DFT results

rhombohedral RbKSn₂O₃ (R3̄m), +1% (0001) biaxial strain by GLLB-SC → calculated bandgap 2.32 eV
tetragonal ordered Zr₀.₅Ti₀.₅O₂ (P4̄m2) by hybrid DFT (HSE06) → calculated bandgap 3.96 eV; vs measured: Zr0.5Ti0.5O2 (alloy, Pbcn): band gap 3.65 eV (diffuse reflectance at room temperature)
SnPbSSe (P3m1) by DFT (PBEsol) → calculated bandgap 0.00 eV
Hf2Si3C5 (P3m1), +3% biaxial strain in the (11-20) plane by WC → calculated bandgap 0.93 eV
ordered MoS₁.₅Se₀.₅, isolated sheet by HSE06@PBE → calculated bandgap 2.30 eV
hexagonal MgSnN₂ (P6̄m2), at the lattice parameters of MgGeN₂ by WC → calculated bandgap 0.19 eV; vs measured: unstrained MgSnN2 (alloy, Fm-3m): band gap 2.3 eV
monoclinic ordered Cd₀.₅Zn₀.₅ClBr (Cm), +3% equibiaxial strain in (100), other strain components zero by PBE+D3(BJ) → calculated bandgap 2.91 eV
monoclinic InBAl₂Sb₄ (Pm) by DFT (LDA) (remark: doubtful: the gap is so narrow that the bands may be crossed or inverted) → calculated bandgap 0.02 eV